Calculated properties

1. TaW3Si8 (C2/m, no. 12): PBEsol cell volume per atom 13.6 Å³ per atom
2. alpha-CaF2: PBEsol cell volume per atom 13.3 Å³ per atom; vs lab value: volume = 13.59 Å³/atom (diffraction)
3. In2GaAl3P6 (P-4m2, no. 115): r²SCAN cell volume per atom 22.1 Å³ per atom
4. Ag2CuSn3 (P63/mmc, no. 194): r²SCAN cell volume per atom 21.6 Å³ per atom
5. antifluorite K2PtCl6: AM05 cell volume per atom 26.5 Å³ per atom; vs lab value: volume = 25.00 Å³/atom (20 K, diffraction)
6. Zr3Fe4Sb2 (P-62m, no. 189), uniaxial [11-20] strain of +3%: PBEsol cell volume per atom 16.5 Å³ per atom
7. ZnO: PBE+D3 cell volume per atom 12.2 Å³ per atom; vs lab value: volume = 11.90 Å³/atom (293 K, diffraction)
8. BAlNSb (Pmm2, no. 25), at 12 GPa: LDA cell volume per atom 12.8 Å³ per atom
9. PdNi3Si4 (Pm, no. 6), +2% (001) biaxial strain: LDA cell volume per atom 12.5 Å³ per atom
10. Y3CH5 (P-62m, no. 189): AM05 cell volume per atom 12.4 Å³ per atom
11. Na3TaNb2O9 (P-3m1, no. 164), +3% (0001) biaxial strain: SevenNet-l3i5 (machine-learned potential) cell volume per atom 13.2 Å³ per atom
12. TiBiFe2O6 (R3, no. 146): PBE cell volume per atom 11.9 Å³ per atom